| compound | space group | system | theory | remark | result | observed |
|---|---|---|---|---|---|---|
| Ti2PbC MAX phase | - | - | SCAN | - | D(E) averaged from about 0.2 eV below to about 0.2 eV above EF 0.489 states/eV per atom | - |
| K2TeO3 | P-3, trigonal | -4.5% biaxial strain parallel to (0001) | DFT (PBEsol) | - | cell length a 6.001 Å; c lattice constant 7.202 Å; mass per unit volume 3.753 g cm⁻³; mean NN distance 2.130 Å; distance from oxygen to the closest atom in its first coordination shell 1.870 Å; maximum first-shell bond length around oxygen 1.870 Å | unstrained K2TeO3 (P-3): a = 6.279, c = 7.069 Å (diffraction) |
| wurtzite CdSe | P63mc | -1.5% uniaxial strain along [0001] | MACE-MPA-0 (machine-learned potential) | - | min. optical phonon freq. at Γ (imag. as negative) 34.05 cm⁻¹ | - |
| WReS4 | - | isolated sheet, uniaxial strain of +2% in the sheet plane, transverse to the shortest primitive vector | PBE+rVV10L | - | D(E) averaged from about 0.2 eV below to about 0.2 eV above EF 0.440 states/eV per atom | - |
| Co2Ni2SiGe | Pm, monoclinic | uniaxial [001] strain of +1.5%, laterally clamped | DFT (PBEsol) | doubtful | D(E) averaged from about 0.4 eV below to about 0.4 eV above EF 0.764 states/eV per atom | - |
| Mg3ZnSe4 | Pm-3m | - | SevenNet-l3i5 (machine-learned potential) | - | arithmetic mean of the Voigt and Reuss shear moduli 33.53 GPa; Hill Young's modulus EH 86.24 GPa; C11 107.4 GPa; C12 47.15 GPa; C44 36.02 GPa | - |
| Ba3HfNb2O9 | P4/mmm, tetragonal | - | MACE-MPA-0 (machine-learned potential) | - | K0 156 GPa | - |
| Cd3Hg3S5Se | P3m1, trigonal | - | Stillinger-Weber (force field) | without LO-TO splitting | highest-frequency Γ mode without LO–TO splitting 376 cm⁻¹ | - |
| Sn6PbSi3 | Cm, monoclinic | [100] axis strained uniaxially by -3% | SevenNet-l3i5 (machine-learned potential) | - | strain energy 4.148 meV per atom; uniaxial stress (tension positive) -1.372 GPa | - |
| Pb2ZrHfO6 | Pmm2, orthorhombic | - | vdW-DF-cx | - | directionally averaged hole effective mass (harmonic mean) 0.606 m_e | - |
| TiSi3O8 | Cmmm, orthorhombic | - | DFT-LDA | - | directionally averaged hole effective mass (harmonic mean) 1.534 m_e | - |
| MgCdZn2O4 | Amm2, orthorhombic | [010] axis strained uniaxially by +0.75% | DFT (PBE) | doubtful | low-frequency dielectric constant 9.7 | - |
| rock-salt ZnO | Fm-3m, cubic | - | SevenNet-l3i5 (machine-learned potential) | - | volume per atom 10.2 A^3/atom | ZnO (P63mc): volume 11.80 Å³/atom (diffraction) |
| CdHgTe2 | P-4m2 | -1% biaxial strain in the (100) plane | hybrid DFT (HSE06) | - | calculated band gap Eg 0.59 eV | - |
| Mg2GeO2Te2 | Cm | - | MACE-MPA-0 (machine-learned potential) | - | volume per atom 21.4 A^3/atom | - |
| TaNbMo2Co8 | P3m1 | +1% uniaxial strain along [1-100] | MACE-MPA-0 (machine-learned potential) | - | strain energy 0.948 meV per atom; uniaxial stress (tension positive) 2.415 GPa | - |
| BiSbAs2O10 | P-1 | -1% biaxial strain in the (100) plane | DFT (PBE) | - | directionally averaged hole effective mass (harmonic mean) 2.424 m_e; strain energy 1.495 meV per atom; average of the two in-plane principal stresses (tension taken as positive) -1.322 GPa | - |
| MoSb | P63/mmc | - | DFT (PBE) | - | D(E) averaged from about 0.2 eV below to about 0.2 eV above EF 0.680 states/eV per atom; mean magnitude of the group velocity on the Fermi surface 3.906 10⁵ m/s | - |
| cubic perovskite CsCdF3 | Pm-3m | +2% uniaxial strain along [110], other dimensions held | DFT (PBEsol) | - | min. optical phonon freq. at Γ (imag. as negative) 69.78 cm⁻¹ | - |
| SnSiSSe3 | - | isolated sheet | r2SCAN+D3(BJ) | doubtful | electron affinity (EA) 5.53 eV | - |
| SnTiSi2O8 | Pmmm | on the lattice of SnGeSi2O8 | RPBE | - | calculated minimum vertical band gap 1.237 eV | - |
| tetragonal Sr2MgMoO6 | - | - | HSE06@PBE | - | calculated band gap Eg 3.98 eV | band gap 2.7 eV (powder, diffuse reflectance) |
| BiSbTe4 | P-6m2, hexagonal | - | r2SCAN+D4 | - | D(E) averaged from about 0.2 eV below to about 0.2 eV above EF 0.665 states/eV per atom | - |
| Zr4GeBi7 | Pm, monoclinic | - | DFT-LDA | doubtful: it includes the strain energy of another functional's geometry | E_f -0.38 eV atom⁻¹ | - |